How well do first-principles methods describe EuRh3B (Pm-3m)?

Volume
- calculated, r2SCAN+rVV10: 14.83 Å³/atom
- calculated, DFT-PBE: 15.23 Å³/atom
- calculated, DFT-r2SCAN: 15 Å³/atom
- lab: 14.69 Å³/atom (diffraction)